Task: estimate the PBEsol result for Ba2CuAgCd2S5 (Cm).
Answer: V/N 22.6 Å^3/atom

Q: What does PBEsol give for La<sub>2</sub>CuNi<sub>2</sub> (Immm)?
A: The V/N is 18.8 Å^3/atom.

Task: estimate the PBEsol result for ordered Sn<sub>0.75</sub>Ge<sub>0.25</sub>O<sub>2</sub> (Pmmm).
Answer: V/N 11.5 Å^3/atom

Measurements on unstrained NbN (P-6m2) find a volume of 10.44 Å³/atom (diffraction).
Q: What does mBEEF give for WC-type NbN (P-6m2) (-1% (10-10) biaxial strain)?
A: The V/N is 10.5 Å^3/atom.

Q: What does EAM (force field) give for CoNi<sub>2</sub>Pt<sub>3</sub>Cu<sub>6</sub> (C2/m)?
A: The V/N is 12.1 Å^3/atom.

Task: estimate the PET-OMAD-S+D3(BJ) (machine-learned potential) result for rhombohedral Al1 S6 Sc1 Zn3 (R3m).
Answer: V/N 19.1 Å^3/atom

Task: estimate the HSE06 result for OsB (P-6m2).
Answer: V/N 10.2 Å^3/atom

Q: What does MS-PBEl give for CoPS (Pmn2<sub>1</sub>) (-2% [100] uniaxial strain)?
A: The V/N is 13.3 Å^3/atom.

Q: What does PET-MAD-S 1.6 (machine-learned potential) give for Pb<sub>4</sub>CdSnSe<sub>6</sub> (P-3m1)?
A: The V/N is 28.0 Å^3/atom.

Task: estimate the r2SCAN result for Al<sub>5</sub>AgS<sub>8</sub> (F-43m).
Answer: V/N 18.5 Å^3/atom

Task: estimate the r²SCAN+D3(BJ) result for Cs<sub>2</sub>Na<sub>2</sub>HgSb<sub>2</sub> (R-3m).
Answer: V/N 43.7 Å^3/atom

Task: estimate the SevenNet-l3i5 (machine-learned potential) result for Y2ScInN4 (Cmmm) (-3% uniaxial strain along [010]).
Answer: V/N 13.6 Å^3/atom

Task: estimate the PBEsol+D3(BJ) result for monoclinic F1 In1 O3 Se1 (P21/m).
Answer: V/N 14.5 Å^3/atom

Task: estimate the PBEsol result for Cs2Li2SSe (P4mm).
Answer: V/N 26.6 Å^3/atom

Q: What does PBEsol give for InGaAlN<sub>3</sub> (P3m1)?
A: The V/N is 12.4 Å^3/atom.

Task: estimate the PBEsol result for ScAlWO<sub>6</sub> (P-31c).
Answer: V/N 10.4 Å^3/atom

Task: estimate the r2SCAN result for ordered In<sub>0.5</sub>Ga<sub>0.25</sub>Al<sub>0.25</sub>N (P3m1).
Answer: V/N 13.2 Å^3/atom

Task: estimate the PBEsol result for AgAuI<sub>2</sub> (P6<sub>3</sub>/mmc).
Answer: V/N 34.5 Å^3/atom

Task: estimate the HSE12 result for Mg<sub>4</sub>Hg<sub>2</sub>Se<sub>4</sub>TeS (Cm).
Answer: V/N 27.6 Å^3/atom

Q: What does HSE06 give for Cd<sub>3</sub>SnS<sub>4</sub> (P4/mmm)?
A: The V/N is 21.3 Å^3/atom.

Task: estimate the PBEsol result for LiTlCl<sub>2</sub> (Cmcm) (+3% (010) biaxial strain).
Answer: V/N 25.4 Å^3/atom

Experimentally, V3Ir (Pm-3n) has a volume of 13.70 Å³/atom (diffraction).
Task: estimate the PET-OMAD-S (machine-learned potential) result for A15 V3Ir (Pm-3n).
Answer: V/N 13.2 Å^3/atom

Q: What does PET-OMAD-S+D3(BJ) (machine-learned potential) give for ordered Cs<sub>0.5</sub>K<sub>0.5</sub>LiTe (P-3m1)?
A: The V/N is 29.7 Å^3/atom.

Task: estimate the WC result for AlSnCu (Ima2).
Answer: V/N 17.4 Å^3/atom